Calculated properties

* stishovite (silicon dioxide) (P42/mnm, no. 136), uniaxial strain ∥ [110]: -3.6%: DFT-PBEsol m_e* 0.45 m₀; vs experimental value: SiO2 (amorphous): electron mass = 0.5 m_e (film, tunnelling effective mass, thermally grown thin oxide, Fowler-Nordheim tunnelling)
* zinc-blende BeSe (F-43m), -2.25% biaxial strain in the (001) plane, other dimensions held: rSCAN m_e* 0.34 m₀
* AlIn2P3 (I-4m2, no. 119): DFT-r2SCAN m_e* 0.14 m₀
* Li2CN2 (I4/mmm), +1% uniaxial strain along [001]: DFT-PBE m_e* 0.75 m₀
* MgBa3S4 (Pm-3m, no. 221): DFT-r2SCAN m_e* 0.23 m₀
* KRb3F4 (Pm-3m, no. 221): rSCAN m_e* 0.49 m₀
* zirconium nickel tin half-Heusler: LAK m_e* 0.60 m₀; vs experimental value: ZrNiSn (F-43m): electron mass = 2.9 mₑ (a density-of-states mass, with all three valleys, at 17 K, by angle-resolved photoemission, on a single crystal doped with antimony)
* rock-salt rubidium fluoride, pressure: 2 GPa: DFT-PBEsol m_e* 0.45 m₀
* WSrS4 (I41/a, no. 88): DFT-PBE m_e* 0.87 m₀
* antifluorite potassium telluride: DFT-r2SCAN m_e* 0.32 m₀
* zinc-blende gallium(III) arsenide: DFT-PBEsol m_e* 0.03 m₀; vs experimental value: electron mass = 0.067 m_e (zinc blende, literature value)
* zinc-blende CdTe (F-43m), +1% biaxial strain in the (001) plane: DFT (LDA) m_e* 0.05 m₀; vs experimental value: unstrained CdTe (F-43m): electron mass = 0.11 m_e (298 K)
* ScGaAl2N4 (P4mm): DFT-PBE (remark: doubtful) m_e* 0.23 m₀
* ZnSiN2 (zinc silicon nitride) (R-3m, no. 166), (0001) in-plane biaxial strain of +1.6%, no out-of-plane cell relaxation: DFT (LDA) m_e* 0.43 m₀
* cassiterite (stannic oxide), (001) in-plane biaxial strain of -1.5%, no out-of-plane cell relaxation: MS2 m_e* 0.20 m₀; vs experimental value: unstrained SnO2 (P42/mnm): electron mass = 0.3 m_e (density-of-states)
* CdMgTe2 (P-4m2, no. 115): DFT-r2SCAN m_e* 0.15 m₀
* CaPb3Te4 (Pm-3m): DFT-PBEsol m_e* 0.12 m₀
* CdCa3O4 (Pm-3m, no. 221): DFT-PBEsol m_e* 0.23 m₀
* YScN2 (P4/nmm, no. 129): DFT-r2SCAN (remark: doubtful) m_e* 0.23 m₀
* spinel MgGa2O4 (Fd-3m): DFT-PBEsol m_e* 0.28 m₀
* zinc-blende aluminum arsenide, uniaxial strain ∥ [001]: -1%: DFT-r2SCAN (remark: doubtful: the result may have an error that comes from the set-up or the analysis) m_e* 0.33 m₀; vs experimental value: unstrained AlAs (F-43m): electron mass = 0.71 m_e (low temperature)
* defect chalcopyrite ZnGa2S4 (I-4): DFT-PBE m_e* 0.22 m₀
* Li2ZrN2 (lithium zirconium nitride) (P-3m1, no. 164), (0001) in-plane biaxial strain of +1.6%, no out-of-plane cell relaxation: DFT-r2SCAN m_e* 0.85 m₀
* wurtzite aluminum nitride (P63mc, no. 186), under biaxial strain of +2% in the (0001) plane: DFT-PBE m_e* 0.28 m₀